According to DFT-PBEsol, Sr2CuPbTe4 in P2/m has a cell volume per atom of 32.1 Å3/atom.

At the r2SCAN+rVV10 level, cubic LaFeO3 in Pm-3m shows a cell volume per atom of 11.6 Å3/atom. In the lab, LaFeO3 (Pnma) shows a volume of 12.14 Å³/atom (275 K, diffraction).

At the DFT-PBEsol level, ScInAl2N4 in R-3m (biaxial ε∥ = -1.2%, (0001) plane) shows a computed smallest direct gap of 2.208 eV.

At the DFT-HSE06 level, tetragonal MnN (biaxial ε∥ = +2.4%, (001) plane) shows a DOS within ~0.4 eV of EF of 0.215 states/eV per atom, a highest Gamma-point phonon wavenumber of the calculated cell of 606.7 cm⁻¹, a maximum site-projected spin moment of 3.710 Bohr magnetons, an E_strained − E_unstrained of 14.56 meV per atom and an average in-plane normal stress (+ tensile, − compressive) of 6.931 GPa. As measured, unstrained MnN (θ, tetragonally distorted rocksalt, I4/mmm) has an ordered moment of 3.3 μB (for Mn, 298 K, neutron powder diffraction).